With rev-vdW-DF2, we obtain for orthorhombic ordered Cd0.5Zn0.5Te (Pmc2_1) (applied [100]–[001] shear of +1.5%) a calculated min. direct gap of 0.736 eV.
With HSE06 hybrid DFT, we obtain for Cu2InScO4 (P2/m) (on the lattice of Cu2InAlO4) a calculated min. direct gap of 3.251 eV.
With HSE06+D3(BJ), we obtain for orthorhombic AsFO (Pna2_1) a calculated min. direct gap of 5.628 eV.
With HSE06 hybrid DFT, we obtain for rhombohedral ordered Zn0.5Hg0.5SnO3 (R3) (fixed ZnHgPb2O6 cell) a calculated min. direct gap of 1.378 eV.
Calculations on orthorhombic Al6AsP5 (C222) (uniaxially strained by +2.4% along [010]) with DD-r²SCANH yield a calculated min. direct gap of 2.324 eV.
Calculations on trigonal actinium sesquioxide (P-3m1) with AM05 yield a calculated min. direct gap of 3.852 eV.
With HISS+SOC, we obtain for orthorhombic ordered Cd0.6Hg0.4S0.8Te0.2 (Imm2) (biaxial ε∥ = +3%, (100) plane) a calculated min. direct gap of 0.651 eV, a strain energy of 14.07 meV atom⁻¹ and a ⟨σ∥⟩ (tension positive) of 2.849 GPa.
Calculations on triclinic AgAlP2SSe5 (P1) with HSE06+D3 yield a calculated min. direct gap of 2.526 eV.
Calculations on rhombohedral ordered MgS0.25Se0.75 (R3m) with MGGAC yield a calculated min. direct gap of 4.217 eV.
Calculations on 2H-MoTe2 (P63/mmc) (-1.5% uniaxial strain along [0001]) with HSE06 hybrid DFT yield a calculated min. direct gap of 1.388 eV. In the lab, MoTe2 (P63/mmc) shows a smallest direct gap of 1.06 eV (roughly, as the A exciton's energy, at an unstated temperature, by spectroscopic ellipsometry, on exfoliated multilayer flakes).
Calculations on tetragonal Ca2H5Ir (I4mm) with HSE12s yield a calculated min. direct gap of 1.549 eV and a hole effective mass (harmonic mean over directions) of 1.050 m_e.
Calculations on HgZn3Se2Te2 (Cm) with r2SCAN meta-GGA yield a calculated min. direct gap of 0.522 eV.
With GW (G0W0@HSE06), we obtain for CuPt-ordered Ga0.5Al0.5As (R3m) a calculated min. direct gap of 2.130 eV.
With DFT-LDA, we obtain for rhombohedral ordered Sr0.5Ca0.5F2 (R-3m) a calculated min. direct gap of 6.769 eV.
With RS-DDH, we obtain for monoclinic BaBi2O4 (C2/m) (biaxial ε∥ = -1.2%, (100) plane) a calculated min. direct gap of 4.269 eV.
With r²SCAN0, we obtain for rhombohedral Al2B2P3Sb (R3m) a calculated min. direct gap of 2.421 eV.
With M06-SX, we obtain for cubic trisilver arsenate (P-43n) (biaxial ε∥ = +1%, (001) plane) a calculated min. direct gap of 1.673 eV. When unstrained Ag3AsO4 (P-43n) is measured, the band gap is 1.55 eV (powder, diffuse reflectance).
Calculations on rhombohedral Ba2BiNbO6 (R-3) (biaxial ε∥ = -1%, (0001) plane) with HISS yield a calculated min. direct gap of 3.677 eV. Measurements on Ba2BiNbO6 (double perovskite, R-3) find a smallest direct gap of 3.24 eV (film, UV-vis transmission and reflection).
With HSE06 hybrid DFT, we obtain for rhombohedral ordered Mg0.25Hg0.5Zn0.25S (R3m) a calculated min. direct gap of 1.563 eV.
Calculations on NaSrIrH6 (F-43m) with AM05+SOC yield a calculated min. direct gap of 3.052 eV.
Calculations on monoclinic lead monoselenide (P2_1/m) (at 1.5 GPa) with r2SCAN meta-GGA yield a calculated min. direct gap of 0.658 eV. When PbSe (rocksalt, Fm-3m) at ambient pressure is measured, the smallest direct gap is 0.29 eV (300 K).
With rMGGAC, we obtain for tetragonal BLiSe2 (I-42d) a calculated min. direct gap of 2.843 eV.
With GGA-PBEsol, we obtain for trigonal KLaLi2P2 (P-3m1) a calculated min. direct gap of 1.440 eV.
With r²SCANh, we obtain for trigonal ordered Cs0.5Na0.5CdAs (P-3m1) a calculated min. direct gap of 0.813 eV.